* Sb3AlPAs3 (R3m): DFT-PBEsol volume per atom 29 A^3/atom
* LiAlI4 (I-4), -0.5% biaxial strain in the (100) plane: PET-MAD-S 1.6 (machine-learned potential) volume per atom 40 A^3/atom
* Hg4SiGe3Te4 (P3m1): rVV10 E_form 0.0 eV/atom
* BaSrC₂O₆ (Pm, #6): DFT-PBEsol average ε_∞ 2.823, long-wavelength refractive index n_∞ averaged over polarisation directions 1.680
* In₂GaN₃ (I4̄m2, #119): hybrid DFT (HSE06) computed bandgap energy 1.0 eV
* CdZn₄O₅ (I4̄m2, #119): DFT (LDA) (remark: doubtful: it includes the strain energy of another functional's geometry) E_form -1.6 eV/atom
* LaAgTe (P4/nmm), -1.5% uniaxial strain along [100]: DFT-PBEsol volume per atom 28 A^3/atom
* Sr₂SnO₄ (Pbam, #55): DD-RSH-CAM computed lowest direct band-gap energy E_dir 5.743 eV [experiment: Sr2SnO4 (Cmce): optical gap = 4.6 eV (roughly, at an unstated temperature, by optical absorption)]
* NbWRu6Si4 (I4/mmm): vdW-DF-C09 (remark: doubtful: it includes the strain energy of another functional's geometry) E_form -0.5 eV/atom
* CaPtGa₆ (P4/mmm, #123): DFT-PBEsol bulk modulus 78 GPa
* CsNa2Bi (Fm-3m), on the lattice of CsNa2Sb: DFT-PBEsol computed lowest direct band-gap energy E_dir 0.242 eV
* CaGaN (P4/mmm, #123): WC electronic DOS in a window of about ±0.2 eV centered on the Fermi energy 0.309 states/eV per atom, average v_F 6.752 10⁵ m/s
* ScAuO₂ (R3̄m, #166): vdW-DF2 Debye temperature from elastic constants 326.8 K
* Ti3S2O4 (C2/m): vdW-DF2 E_form -2.7 eV/atom
* LaLuV₂O₈ (I4̄m2, #119): PET-MAD-S 1.6 (machine-learned potential) volume per atom 14 A^3/atom
* Sc₂Mn₂CoNi₃ (Fmmm, #69): DFT-PBEsol (remark: doubtful: it relaxed to a cell whose proportions differ from the given one's by over 8%; without LO-TO splitting) highest optical phonon frequency at Γ 294 cm^-1
* ScHfSb (P4/nmm): DFT-PBEsol ρ_0λ along c 39.85 10⁻¹⁶ Ω m²
* MgGeP2 (I-42d), +2.4% uniaxial strain along [001]: r2SCAN+D3(BJ) computed bandgap energy 1.8 eV [experiment: unstrained MgGeP2 (sphalerite, F-43m): band gap = 2.0 eV]
* NbRu₃Si₂ (P4/mmm, #123): rev-vdW-DF2 electronic DOS in a window of about ±0.2 eV centered on the Fermi energy 0.548 states/eV per atom
* BaMgAlSn₂ (I4̄m2, #119): SevenNet-0 (machine-learned potential) elastic tensor component C44 9.63 GPa, Poisson's ratio (Hill) 0.378, polycrystalline longitudinal sound velocity 2.877 km/s, aggregate shear-wave velocity V_S 1.274 km/s, Debye temperature from elastic constants 139.2 K
* Cs₄TlI₃Cl₂ (P1, #1): DFT-PBEsol arithmetic mean of the Voigt and Reuss shear moduli 4.89 GPa, Hill-averaged Young's modulus 12.75 GPa, frequency of the highest optical mode at Γ in the computed cell 119.8 cm^-1, energy of mixing ΔE_mix (reference states: Cs₄TlCl₅ and Cs₄TlI₅, both in space group I4) 12.90 meV atom⁻¹, Poisson's ratio (Hill) 0.304, polycrystalline longitudinal sound velocity 2.053 km/s
* Ca₂GaNbO₆ (I4/m, #87): DFT (r2SCAN) (remark: without LO-TO splitting) highest optical phonon frequency at Γ 846 cm^-1
* TiAl3-type TaNi₃: r2SCAN+SOC electronic DOS in a window of about ±0.2 eV centered on the Fermi energy 0.368 states/eV per atom, average v_F 4.456 10⁵ m/s
* Ba₂Lu₂Ag₂SeS₅ (Cm, #8): DFT (r2SCAN) lowest optical phonon frequency at Γ (imaginary shown as negative) 15.09 cm^-1, average ε_∞ 6.169, long-wavelength refractive index n_∞ averaged over polarisation directions 2.484
* Bi3SbSe2Te4 (R3m), -0.75% uniaxial strain along [1-100]: rVV10 (remark: without LO-TO splitting) highest optical phonon frequency at Γ 160 cm^-1
* Cs3PS3 (R3m): DFT (r2SCAN) unit cell dimension a 10.89 Å, length of lattice vector c 7.021 Å, density 3.630 g/cm³, ⟨d_NN⟩ 2.699 Å, smallest first-neighbour distance of cesium 3.468 Å, d_max from Cs to its first coordination shell 4.373 Å
* Ga5Al3As8 (Amm2): DFT (r2SCAN) computed bandgap energy 1.5 eV
* NaMgPO4 (I-4), at 20 GPa: hybrid DFT (HSE06) computed lowest direct band-gap energy E_dir 8.273 eV
* CoIn2 (I4/mcm): hybrid DFT (HSE06) (remark: doubtful) bulk modulus 103 GPa
* AsSBr (P63mc): rev-vdW-DF2 directionally averaged hole effective mass (harmonic mean) 1.031 m₀, arithmetic mean of the Voigt and Reuss shear moduli 14.74 GPa, Hill-averaged Young's modulus 37.64 GPa, elastic tensor component C11 78.05 GPa, elastic tensor component C12 31.79 GPa
* NiLi7 (Fm-3m): DFT (r2SCAN) volume per atom 16 A^3/atom
* Sr₃La₄O₉ (R3, #146): DFT-PBEsol computed bandgap energy 3.2 eV